La2TaNb3Ir4 (space group C222) / OFR2 / ΔEf -0.61 eV per atom
trigonal GaB₂NAs₂ (space group P3m1, No. 156) / DFT (r2SCAN) / V/N 13.1 Å³/atom
rhombohedral CuScSi₂O₆ (space group R32, No. 155) / hybrid DFT (HSE06) (remark: without LO-TO splitting) / highest phonon wavenumber at q = 0 (without LO–TO splitting) 883 cm-1
monoclinic SrIn₄Bi₂ (space group C2/m, No. 12) / DFT-PBEsol / ΔEf -0.23 eV per atom
tetragonal Hf₃CB₂ (space group I4/mmm, No. 139) / hybrid DFT (HSE06) (remark: doubtful: it includes the strain energy of another functional's geometry) / ΔEf -0.60 eV per atom
Sr3Ca3Pt3Ag2Au (space group C2), -1.2% biaxial strain in the (100) plane / DFT (r2SCAN) / a-axis length 10.04 Å / lattice parameter b 11.06 Å / c lattice constant 6.064 Å / density 7.388 g/cc / mean nearest-neighbor separation 2.939 Å / shortest bond length from Ag to its first coordination sphere 2.783 Å
Ce3GaN (space group Pm-3m) / DFT-PBEsol / density 7.746 g/cc / mean nearest-neighbor separation 2.579 Å / a-axis length 4.763 Å / ⟨dNN⟩ (Ga site, 12-fold coordination) 3.368 Å; vs experimental value: a = 4.982 Å (X-ray powder diffraction)
tetragonal AuCuAl₂Te₄ (space group I-42m, No. 121) / v2-sregTM / electron effective mass 0.11 m_0
monoclinic Cu₂ZnGeTe₃S (space group Cm, No. 8), +1.2% uniaxial deformation along [010] / hybrid DFT (HSE06) / computed band gap 0.50 eV
tetragonal WAl₃ (space group P4/mmm, No. 123) / HISS / computed band gap 0.00 eV
HfPt3S3Se5 (space group Pm) / HSE06+D3(BJ) / electron effective mass 0.38 m_0
orthorhombic Ba₂CoIr₃As₄ (space group C222, No. 21) / DFT (r2SCAN) / magnetic moment 0.10 Bohr magnetons per atom
tetragonal W₂IrRh (space group P4/mmm, No. 123) / PBEsol+DMFT / largest paramagnetic-state d-shell local moment at long times 0.041 μ_B / maximum equal-time d-shell moment 1.264 μ_B / mass enhancement m*/m 1.020
Ag2Hg2Sc2TeS5 (space group P1) / DFT (r2SCAN) / electron effective mass 0.34 m_0
orthorhombic TaPt₂ (space group Cmcm, No. 63) / DFT (r2SCAN) / V/N 16.1 Å³/atom; vs experimental value: volume 15.90 Å³/atom (diffraction)
Cu3Ti (space group Fm-3m) / DFT (r2SCAN) / density 7.857 g/cc / mean nearest-neighbor separation 2.539 Å / a-axis length 5.864 Å / ⟨dNN⟩ (Ti site, 12-fold coordination) 2.670 Å
trigonal Li₂TiF₆ (lithium hexafluorotitanate) (space group P-31m, No. 162) / DFT-PBEsol / V/N 10.1 Å³/atom; vs experimental value: Li2TiF6 (P42/mnm): volume 10.64 Å³/atom (diffraction)
tetragonal Fr₂NbOF₅ (space group I4mm, No. 107), -4.5% uniaxial deformation along [100] / DFT (r2SCAN) / frequency of the lowest Γ-point optical mode (negative values denote imaginary frequencies) 38.57 cm-1 / average high-frequency dielectric constant 2.250 / n_avg (long-wavelength limit, mean over directions) 1.500
monoclinic In₂Ga₄AsP₃BiSb (space group C2, No. 5) / optB88-vdW / DOS near EF (about ±0.4 eV) 0.097 states/eV per atom
cubic MgCd₇C₄ (space group P-43m, No. 215) / hybrid DFT (HSE06) / ΔEf 1.02 eV per atom
rhombohedral PbMoF₆ (space group R-3, No. 148) / vdW-DF (remark: doubtful: it relaxed to a cell whose proportions differ from the given one's by over 8%) / magnetic moment 0.25 Bohr magnetons per atom
trigonal LaMnBiO₆ (space group P312, No. 149) / PBEsol+U (remark: not the ground state) / magnetic moment 0.33 Bohr magnetons per atom
orthorhombic MgAlAsO (space group Pca2₁, No. 29) / DFT-PBEsol (remark: doubtful) / average high-frequency dielectric constant 7.630 / n_avg (long-wavelength limit, mean over directions) 2.762
orthorhombic La₂AlSn (space group Amm2, No. 38) / MACE-MPA-0 (machine-learned potential) (remark: without LO-TO splitting) / highest phonon wavenumber at q = 0 (without LO–TO splitting) 218 cm-1
cubic CsRbNaAlH₆ (space group F-43m, No. 216), (001) plane strained biaxially by -0.5% / SCAN / strain-induced change in total energy 0.218 meV atom⁻¹ / mean in-plane stress σ∥ (positive = tensile) -0.251 GPa
PdSnSe3 (space group C2/m) / r2SCAN+rVV10 / V/N 26.4 Å³/atom
tetragonal MgGa₂Se₄ (magnesium gallium selenide) (space group P-42m, No. 111) / DD-r2SCANH / computed band gap 2.69 eV; vs experimental value: MgGa2Se4 (defect chalcopyrite-like, tetragonal, I-4): band gap 2.96 eV (powder, 300 K, UV-Vis-NIR diffuse reflectance)
triclinic CaHgIn₂F₁₀ (space group P-1, No. 2) / DD-r2SCANH / computed direct gap Eg,dir 7.639 eV
triclinic HgHCl (space group P1, No. 1) / HSE06+D3(BJ) / frequency of the lowest Γ-point optical mode (negative values denote imaginary frequencies) 11.23 cm-1
VGe2 (space group I4/mmm) / SevenNet-0 (machine-learned potential) / V/N 14.8 Å³/atom
trigonal Rb₆OTe₂ (space group P-3m1, No. 164) / DFT (r2SCAN) / frequency of the lowest Γ-point optical mode (negative values denote imaginary frequencies) 26.22 cm-1 / average high-frequency dielectric constant 3.706 / n_avg (long-wavelength limit, mean over directions) 1.925
rhombohedral Sc₅Ga₃N₈ (space group R-3m, No. 166), cell parameters taken from Sc₅Al₃N₈ / DFT (r2SCAN) / mean nearest-neighbor separation 2.156 Å / ⟨dNN⟩ (Ga site, 6-fold coordination) 2.128 Å